DFT results

DFT-PBE run on ZnTlGaO₄ in R3m, ε_[112̄0] = +1%, uniaxial finished: lattice constant a = 3.427 Å, c lattice constant = 26.21 Å, calculated density = 7.487 g cm⁻³, mean nearest-neighbor separation = 2.021 Å, shortest center-to-vertex distance in the Zn coordination polyhedron = 2.003 Å, distance from Zn to its farthest first-shell neighbor = 2.045 Å
DFT-PBEsol run on HfZr₃O₈ in P4/mmm finished: lattice constant a = 3.574 Å, c lattice constant = 10.11 Å, calculated density = 7.457 g cm⁻³, mean nearest-neighbor separation = 2.187 Å
DFT-PBE run on Hf₃TiVN₅ in Imm2, ε_[010] = +1%, uniaxial (remark: doubtful) finished: lattice constant a = 3.127 Å, lattice parameter b = 4.468 Å, c lattice constant = 15.57 Å, calculated density = 10.75 g cm⁻³, mean nearest-neighbor separation = 2.190 Å, shortest center-to-vertex distance in the Hf coordination polyhedron = 2.178 Å
DFT-PBEsol run on In₂CuSn in C2/m finished: lattice constant a = 5.729 Å, lattice parameter b = 3.328 Å, c lattice constant = 9.498 Å, calculated density = 7.853 g cm⁻³, mean nearest-neighbor separation = 2.799 Å, angle β between the conventional lattice vectors a and c = 105.8 deg
DFT-PBE run on kyanite (Al2SiO5) in P-1 finished: lattice constant a = 5.644 Å, lattice parameter b = 7.214 Å, c lattice constant = 7.944 Å, calculated density = 3.534 g cm⁻³, mean nearest-neighbor separation = 1.734 Å, shortest distance between aluminum and a neighbouring atom = 1.836 Å; vs experimental value: a = 7.12, b = 7.848, c = 5.574 Å (single crystal, single-crystal X-ray diffraction, on the paper's own axes), density 3.63 g/cm³ (kyanite)
DFT-PBEsol run on Pb₂SbVO₆ in Pmm2, ε_[010] = -1%, uniaxial finished: lattice constant a = 4.060 Å, lattice parameter b = 7.902 Å, c lattice constant = 4.115 Å, calculated density = 8.593 g cm⁻³, mean nearest-neighbor separation = 2.035 Å, shortest center-to-vertex distance in the O coordination polyhedron = 1.753 Å
DFT-PBE run on YAlPAs in Pmm2, at 1 GPa finished: lattice constant a = 4.096 Å, lattice parameter b = 4.185 Å, c lattice constant = 6.220 Å, calculated density = 3.454 g cm⁻³, mean nearest-neighbor separation = 2.512 Å, ⟨d⟩ from the Y site to its 4 NNs = 2.726 Å
DFT-PBE run on W₄Ag in I4/mmm finished: lattice constant a = 3.256 Å, c lattice constant = 15.61 Å, calculated density = 16.93 g cm⁻³, mean nearest-neighbor separation = 2.722 Å
rev-vdW-DF2 run on GaP (gallium(III) phosphide) in P6₃/mmc, at 1.5 GPa finished: lattice constant a = 3.893 Å, calculated density = 3.656 g cm⁻³, mean nearest-neighbor separation = 2.248 Å, ⟨d⟩ from the P site to its 3 NNs = 2.248 Å; vs experimental value: GaP (cubic -43m, F-43m) at ambient pressure: density 4130 kg/m³
DFT-PBEsol run on B2 MgAu in Pm-3m, at 4 GPa finished: lattice constant a = 3.215 Å, calculated density = 11.06 g cm⁻³, mean nearest-neighbor separation = 2.784 Å, shortest center-to-vertex distance in the Mg coordination polyhedron = 2.784 Å, distance from Mg to its farthest first-shell neighbor = 2.784 Å, change in cell volume = -3.800 %; vs experimental value: MgAu (CsCl type (B2), Pm-3m) at ambient pressure: a = 3.266 Å
DFT-PBEsol run on PdNiAgIn₂ in P3m1, (0001) in-plane biaxial strain of -1.5% finished: lattice constant a = 4.288 Å, c lattice constant = 5.464 Å, calculated density = 9.594 g cm⁻³, mean nearest-neighbor separation = 2.629 Å, shortest center-to-vertex distance in the Pd coordination polyhedron = 2.719 Å, distance from Pd to its farthest first-shell neighbor = 2.881 Å
DFT-PBEsol run on Co₅Pt₃Pd₂ in P2/m, non-spin-polarized finished: lattice constant a = 6.372 Å, lattice parameter b = 2.639 Å, c lattice constant = 7.624 Å, calculated density = 14.59 g cm⁻³, mean nearest-neighbor separation = 2.573 Å
DFT-PBE run on Mg₄GeSiO₈ in P3m1, (0001) in-plane biaxial strain of +3% finished: lattice constant a = 6.218 Å, c lattice constant = 4.855 Å, calculated density = 3.329 g cm⁻³, mean nearest-neighbor separation = 1.837 Å, shortest center-to-vertex distance in the Mg coordination polyhedron = 2.079 Å, distance from Mg to its farthest first-shell neighbor = 2.370 Å
PBE+D3(BJ) run on TaWAs2Cl2 in P-6m2, at 8 GPa finished: lattice constant a = 2.957 Å, c lattice constant = 13.18 Å, calculated density = 9.741 g cm⁻³, mean nearest-neighbor separation = 2.594 Å, shortest center-to-vertex distance in the W coordination polyhedron = 2.503 Å, distance from W to its farthest first-shell neighbor = 2.503 Å
DFT-PBE run on ZnCdSe₂ in P3m1, (0001) in-plane biaxial strain of +3.6% finished: lattice constant a = 4.349 Å, c lattice constant = 13.55 Å, calculated density = 5.022 g cm⁻³, mean nearest-neighbor separation = 2.572 Å, shortest center-to-vertex distance in the Zn coordination polyhedron = 2.486 Å, distance from Zn to its farthest first-shell neighbor = 2.607 Å
DFT-PBEsol run on AlMoN2 in P-3m1, at 6 GPa finished: lattice constant a = 2.804 Å, c lattice constant = 5.245 Å, calculated density = 7.018 g cm⁻³, mean nearest-neighbor separation = 2.040 Å, shortest center-to-vertex distance in the Mo coordination polyhedron = 2.178 Å, distance from Mo to its farthest first-shell neighbor = 2.178 Å